At the HSE06 level, Ge4 Ir1 in P3$_1$21 (-1% [11$\bar{2}$0] uniaxial strain) shows a volume per atom of 17 A^3/atom.
According to r²SCAN-L, In1 La1 Na2 Se4 in P2/m has a volume per atom of 26 A^3/atom.
At the r²SCAN+rVV10 level, 1T-VTe$_2$ in P$\bar{3}$m1 ((0001) in-plane biaxial strain of +1.5%) shows a volume per atom of 26 A^3/atom. Experiment gives unstrained VTe2 (C2/m) a volume of 24.47 Å³/atom (diffraction).
According to SCAN+rVV10, H1 La1 S1 in P$\bar{6}$m2 has a volume per atom of 18 A^3/atom.
At the HSE06 level, Bi1 Cl6 In1 Li2 in R$\bar{3}$ shows a volume per atom of 29 A^3/atom.
At the PBEsol level, Sr2IrCd2 in C2/m shows a volume per atom of 27 A^3/atom.
At the r²SCAN+D3(BJ) level, Al1 Ga1 S3 in Cmc2$_1$ shows a volume per atom of 19 A^3/atom.
At the SevenNet-0 (machine-learned potential) level, Se4 Ti1 Zn2 in I$\bar{4}$2m shows a volume per atom of 26 A^3/atom.
According to MACE-MPA-0 (machine-learned potential), Cu6 Mo1 S8 Sn1 in F$\bar{4}$3m has a volume per atom of 20 A^3/atom.
At the HSE06 level, Ag1 Au2 In2 Pt1 in R3m (at 6 GPa) shows a volume per atom of 20 A^3/atom.
According to rVV10, C2H6Cl5TaTe in Cmc21 (at 4 GPa) has a volume per atom of 15 A^3/atom. Experimentally, C2H6Cl5TaTe (Cmc21) at ambient pressure has a volume of 17.25 Å³/atom (100 K, diffraction).
At the PET-OMAD-S (machine-learned potential) level, Cl6 Mg1 Ti1 in P$\bar{3}$ shows a volume per atom of 24 A^3/atom.
At the PBEsol level, Al7 Cd1 Sr2 in P$\bar{4}$m2 shows a volume per atom of 22 A^3/atom.
According to PBEsol, C8 Mo1 Si7 in P3m1 has a volume per atom of 11 A^3/atom.
At the r2SCAN level, Fe1 Pt1 in Pm$\bar{3}$m (remark: not the ground state) shows a volume per atom of 14 A^3/atom. When Fe1 Pt1 (P4/mmm) is measured, the volume is 13.80 Å³/atom (diffraction).
At the SCAN level, ordered In$_{0.5}$Ga$_{0.5}$Bi in P3m1 shows a volume per atom of 35 A^3/atom.
According to PET-OMat-S (machine-learned potential), Ge6 S2 Se1 Te3 in C2/m has a volume per atom of 24 A^3/atom.
According to PBEsol, O6 Pb1 Pd1 Se2 in C2/c has a volume per atom of 16 A^3/atom.
At the HSE12 level, Cr1 Sc1 W4 in Cm (at 1.5 GPa) shows a volume per atom of 16 A^3/atom.
At the r2SCAN level, Sn3Si2C3 in Fmm2 (remark: doubtful: it relaxed to a cell whose proportions differ from the given one's by over 8%) shows a volume per atom of 18 A^3/atom.
According to r²SCAN+D3(BJ), Ga1 S1 Se1 Tl1 in P6$_3$mc (+3.6% [11$\bar{2}$0] uniaxial strain) has a volume per atom of 26 A^3/atom.
At the r2SCAN level, HfTiNbSn in P4mm (+0.8% biaxial strain in the (001) plane) shows a volume per atom of 20 A^3/atom.
At the r²SCAN+rVV10 level, Ir1 Ti1 V3 Zr1 in R3m shows a volume per atom of 16 A^3/atom.
At the PBEsol level, Ti4GaC3 in P63/mmc shows a volume per atom of 12 A^3/atom.